Computed values

CaNiBN (P4/nmm, No. 129) / PBEsol / mean atomic volume: 11.5 Å³ per atom
iron platinum (Amm2, No. 38) / OFR2 / mean atomic volume: 13.7 Å³ per atom [experiment: FePt (P4/mmm): volume = 13.80 Å³/atom (diffraction)]
MgY2Ir2 (Immm, No. 71), at 1.5 GPa / rMS-RPBEl / mean atomic volume: 20.8 Å³ per atom
Cu3Sn (P63/mmc) / MACE-MPA-0 (machine-learned potential) / mean atomic volume: 14.5 Å³ per atom [experiment: Cu3Sn (Cmcm): volume = 14.29 Å³/atom (293 K, diffraction)]
Nb6CN2 (P312, No. 149) / LDA / mean atomic volume: 13.2 Å³ per atom
CuInTe2 (I-42d), -3% uniaxial strain along [100] / r2SCAN+SOC / mean atomic volume: 30.1 Å³ per atom [experiment: unstrained CuInTe2 (I-42d): volume = 29.33 Å³/atom (diffraction)]
Al3GaSb2Bi2 (Fmm2), -3% uniaxial strain along [010] / PBEsol / mean atomic volume: 30.0 Å³ per atom
calcium dicarbide (P4_2/mnm, No. 136) / vdW-DF3-opt1 / mean atomic volume: 16.7 Å³ per atom [experiment: CaC2 (P-1): volume = 16.32 Å³/atom (diffraction)]
ZrTiTe4 (C2/m, No. 12) / LDA / mean atomic volume: 27.1 Å³ per atom
TaVC (Cm, No. 8) / r2SCAN+SOC / mean atomic volume: 12.4 Å³ per atom
Cd3SbClI2 (Pm, No. 6) / HSE06 / mean atomic volume: 39.4 Å³ per atom
KCuS (Cmcm, No. 63) / AM05 / mean atomic volume: 31.4 Å³ per atom
Ti2Cd (Fmmm, No. 69) / optPBE-vdW / mean atomic volume: 18.6 Å³ per atom [experiment: Ti2Cd (I4/mmm): volume = 18.36 Å³/atom (diffraction)]
HfIr2In (Fm-3m) / PET-OMAD-S (machine-learned potential) / mean atomic volume: 16.8 Å³ per atom
Zr4Si3GeTe2Se2 (Fmm2, No. 42) / MACE-MPA-0 (machine-learned potential) (remark: doubtful: it relaxed to a cell whose proportions differ from the given one's by over 8%) / mean atomic volume: 20.0 Å³ per atom
MoCo (P4/mmm), -2% biaxial strain in the (001) plane / r2SCAN / mean atomic volume: 12.4 Å³ per atom
Ba10CaLa (I4/mmm) / PET-MAD-S 1.6 (machine-learned potential) / mean atomic volume: 57.8 Å³ per atom
AgAlGeO4 (I-4) / r2SCAN / mean atomic volume: 14.3 Å³ per atom
B4NP2As (Pmm2, No. 25) / PBEsol / mean atomic volume: 10.5 Å³ per atom
ZnP2Te (R3m, No. 160) / rev-vdW-DF2 / mean atomic volume: 22.1 Å³ per atom
BaSrMgWO6 (F-43m, No. 216), at 2.5 GPa / SevenNet-0 (machine-learned potential) / mean atomic volume: 13.2 Å³ per atom
Ba2FeO3 (Immm, No. 71) / HSE06 (remark: doubtful) / mean atomic volume: 17.5 Å³ per atom
Ga2Se2Te (I41md), -0.5% uniaxial strain along [001] / B3PW91 / mean atomic volume: 29.7 Å³ per atom [experiment: unstrained Ga2Se2Te (I41md): volume = 28.26 Å³/atom (diffraction)]
Lu3ScB8 (P6/mmm) / PBEsol / mean atomic volume: 10.6 Å³ per atom